crystal, symmetry, system, method, enthalpy of formation [eV atom⁻¹], experiment
CaPd₃, P4̄m2, -, r2SCAN, -0.55, -
Cs₂Pt₃CdTl₄, P6₃/mmc, -, r2SCAN, -0.29, -
BaYPb, I4/mmm, -, PBE, -0.51, -
La₂Ni₈In₂H, C2/m, NM calculation, r2SCAN, -0.28, -
CuZn, P4/nmm, -, r2SCAN, -0.07, CuZn (Pm-3m): formation enthalpy = -23.9 kJ/mol
CsInO₂, P6₃/mmc, -, r2SCAN, -1.64, -
KIr₂B₂H, P4/mmm, -, r2SCAN, -0.36, -
CrOCl, Pmmn, -, r²SCAN+U+rVV10, -1.94, formation enthalpy = -139 kcal/mol
Sc₂Ru, I4/mcm, -, PBE, -0.43, -
GaAlO₃, R3c, -, r2SCAN, -2.68, -
AgAuCd₂, Fm3̄m, -, PBE, -0.14, -
CaHf₂Pd₂, I4/mmm, -, r2SCAN, -0.61, -